First-principles data

Ba₂AgAuP₂ in P-6m2, #187 was studied in GGA-PBEsol, where its cell volume per atom equals 25 Å^3/atom.
Within rev-vdW-DF2, SrK2SiS3Se in P1 is found to have a harmonic mean of the directional hole effective masses of 1.347 mₑ.
Within r²SCAN, Zn₂SO in Pm, #6 is found to have a cell volume per atom of 15 Å^3/atom.
Cs₂Ge₂O₃ in R-3m, #166 was studied in r2SCAN0, where its cell volume per atom equals 23 Å^3/atom.
As measured, unstrained ScNbO4 (monoclinic wolframite-type, P2/c) has a band gap of 4.8 eV (powder, UV-vis diffuse reflectance). Within HSE, scandium niobate (ScNbO₄) in Pnc2, #30 (in the AlNbO₄ lattice) is found to have a theoretical minimum direct band gap of 4.734 eV.
Within DFT-LDA, ZrNiZnAl in P-3m1, #164 is found to have a cell volume per atom of 15 Å^3/atom.
In experiments on CsO4Cl (F-43m), the volume is 21.01 Å³/atom (diffraction). cubic CsO₄Cl was studied in GGA-PBEsol, where its cell volume per atom equals 20 Å^3/atom.
Within GGA-PBEsol, beta-Ga2O3 in C2/m (-2% biaxial strain in the (001) plane) is found to have an elastic strain energy of 8.387 meV atom⁻¹ and a mean in-plane normal stress in the tension-positive convention of -6.249 GPa.